trigonal Au₃O₂Rb (space group P-3m1) / PBE / average volume per atom 27.1 Å³ per atom
rhombohedral C₄Ga₃Ta₅Ti₂ (space group R-3m) / r2SCAN / average volume per atom 13.7 Å³ per atom
hexagonal Mo₃S₃Tl (space group P6₃/m) / r2SCAN / average volume per atom 21.3 Å³ per atom
cubic AlHfMn₂ (space group Fm-3m) / r2SCAN / average volume per atom 15.5 Å³ per atom
triclinic I₄Ir₂Te (space group P-1) / r²SCAN+D3 / average volume per atom 31.0 Å³ per atom
cubic SiTi (space group Pm-3m) / PBE / average volume per atom 15.1 Å³ per atom
RbLiF2 (space group P4/nmm) / r2SCAN / average volume per atom 17.2 Å³ per atom; vs experimental value: RbLiF2 (C2/c): volume 15.92 Å³/atom (diffraction)
cubic Ba₂O₆PaSc (space group Fm-3m), spin-unpolarized / r²SCAN+U / average volume per atom 15.7 Å³ per atom